Task: estimate the DFT-r2SCAN result for a neutral missing Si atom (site 3 of 5) in orthorhombic ordered Ge0.1Si0.9 in Imm2 (30-atom supercell).
Answer: calculated ε(lowest unoccupied) − ε(highest occupied) 0.000 eV

Task: estimate the PBE+D3(BJ) result for a sheet of rhombohedral TaS2 in R-3m (2L).
Answer: E_vac − EF 5.07 eV
When TaS2 (P63/mmc) is measured, the work function is 5.6 eV.

Task: estimate the DFT-r2SCAN result for rhombohedral NaYS2 (11-20) in R-3m (slab thickness = 6.0 Å).
Answer: surface energy σ 1.04 J m⁻²

Task: estimate the MACE-MPA-0+D3(BJ) (machine-learned potential) result for a neutral O interstitial in Hg2GeO4 in Fddd (28-atom cell, from the pure elements).
Answer: formation energy 1.43 eV

Q: What does DFT-PBE give for a (110) film of CoSi (approx. thickness 10 Å, Ir instead of the outermost Co)?
A: The net magnetic moment μ is 0.17 μB per atom.

Q: What does DFT (LDA) give for B20-type MnGe (001) (slab thickness = 4.8 Å)?
A: The net magnetic moment μ is 1.27 μB per atom.

Q: What does LAK give for monoclinic Ge2Sb2Te5 (010) in Cm (slab thickness = 6.0 Å) (remark: doubtful: it includes the strain energy of another functional's geometry)?
A: The surface energy σ is 0.07 J m⁻².

Task: estimate the DFT (LDA) result for a sheet of alpha-PtO2 in P-3m1 (1 monolayer).
Answer: electron effective mass 1.40 m0

Q: What does DFT-PBEsol give for a neutral missing Zn atom in spinel ZnGa2O4 in Fd-3m (28-atom supercell)?
A: The average outward displacement of the defect's nearest neighbors is 0.105 Å and the largest atomic shift in the host crystal is 0.109 Å.

Q: What does DFT-PBEsol give for tetragonal Mn2As (100) in P4/nmm (slab thickness = 8.9 Å)?
A: The net magnetic moment μ is 1.70 μB per atom.

Q: What does HSE06@PBE give for orthorhombic AgAlO2 (010) in Pna2_1 (slab thickness = 10.3 Å)?
A: The calculated minimum vertical band gap is 2.493 eV.

Q: What does PW91 give for a neutral missing O atom (next to 2 Ge and 1 Ti) in orthorhombic HfTiGe2O8 in Immm (pure-element reservoirs, 36-atom supercell) (remark: doubtful: it includes the strain energy of another functional's geometry)?
A: The formation energy is 4.23 eV.